First-principles data

DFT (r2SCAN) predicts that Pt₄Al₃GaGe₄ (#215) has a volume of 17.5 Å³ per atom.
DFT (r2SCAN) predicts that In₃Al₂P₂Sb₃ (#160) has a volume of 29.0 Å³ per atom.
PET-OMat-S (machine-learned potential) predicts that Mo₃Mn (#65) has a shear modulus (Hill average) of 96.93 GPa, a Young's modulus (Hill average) of 250.2 GPa, a Poisson's ratio (Hill average) of 0.291, a longitudinal speed of sound in a polycrystal of 5.822 km/s, a transverse speed of sound in a polycrystal of 3.162 km/s and an elastic Debye temperature of 428.9 K.
DFT-PBEsol predicts that RbCdLaF₆ (#149) (remark: doubtful) has a hole mass (harmonic mean over directions) of 6.477 m_e.
DFT (LDA) predicts that NiIn (#194) has a density of states within about 0.4 eV of the Fermi level of 0.580 states/eV per atom.
hybrid DFT (HSE06) gives Ni₃AgN (#221) (+3% biaxial strain in the (001) plane) a calculated band gap of 0.00 eV.
MACE-MPA-0 (machine-learned potential) gives TaNiGa (#187) (remark: without LO-TO splitting) a highest zone-center phonon frequency of 264 cm⁻¹.
PET-MAD-S 1.6 (machine-learned potential) gives TiV₃ (#129) a lowest optical phonon at the zone centre (negative if imaginary) of 51.91 cm⁻¹.
Stillinger-Weber (force field) gives Cd₆ZnS₇ (#160) a volume of 24.0 Å³ per atom.
BEEF-vdW predicts that Li₂Ba₂ZrSe₃S₂ (#12) has a mean electron effective mass of 0.63 electron masses.
DFT (r2SCAN) predicts that CuGa₃As₂Te₂ (#115) (-0.5% biaxial strain in the (110) plane) has an energy relative to the unstrained cell of 0.387 meV/atom and a mean in-plane stress, positive in tension of -0.493 GPa.
hybrid DFT (HSE06) predicts that GeSi2 (Imma) has a calculated smallest direct gap of 1.556 eV.
rSCAN predicts that monoclinic ZrO2 (P21/c) (remark: doubtful: it includes the strain energy of another functional's geometry) has a formation energy of -3.82 eV per atom. Measurements on ZrO2 (P21/c) find a formation enthalpy of -263.1 kcal/mol (monoclinic, 298 K).
DFT-PBEsol predicts that copper germanium sulfide (#36) has a formation energy of -0.37 eV per atom. In experiments on Cu2GeS3 (Cc), the formation enthalpy is -213.7 kJ/mol (298 K, EMF).
DFT (r2SCAN) predicts that LiMgHgP (#216) has a formation energy of -0.35 eV per atom.
DFT (r2SCAN) gives gallium antimonide (#166) (+1% uniaxial strain along [0001]) a mean transverse strain of -0.185 %.
DFT-PBEsol predicts that TiMoRuPt (#47) (remark: without LO-TO splitting) has a highest zone-center phonon frequency of 277 cm⁻¹.
rMS-RPBEl predicts that zincblende gallium(III) nitride (-0.8% biaxial strain in the (001) plane) has a volume of 11.5 Å³ per atom. As measured, unstrained GaN (P63mc) has a volume of 11.52 Å³/atom (diffraction).
mBEEF gives ReRh₂ (#63) a volume of 13.5 Å³ per atom.
DFT-PBEsol gives CaSnTeO₆ (#149) a mean electron effective mass of 0.41 electron masses.
PBEsol on HSE06 bands + SOC predicts that KBSiS4 (I-4) has an electron mobility at 300 K (mean over directions) of 11.68 cm²/(V s), an electron mobility at 300 K (in the basal plane) of 11.20 cm²/(V s) and an electron mobility at 300 K (along c) of 12.64 cm²/(V s).
PET-OMat-S (machine-learned potential) predicts that Sc₅In (#189) has an elastic constant C44 of 32.21 GPa, a Poisson's ratio (Hill average) of 0.304, a longitudinal speed of sound in a polycrystal of 4.761 km/s, a transverse speed of sound in a polycrystal of 2.528 km/s and an elastic Debye temperature of 291.8 K.
r2SCAN+SOC gives BaSr₂Ca₃ (#123) a density of states within about 0.4 eV of the Fermi level of 1.407 states/eV per atom.
HISS predicts that Heusler MgPd₂In (on the lattice of TiPd2In) has a lowest optical phonon at the zone centre (negative if imaginary) of 115.2 cm⁻¹.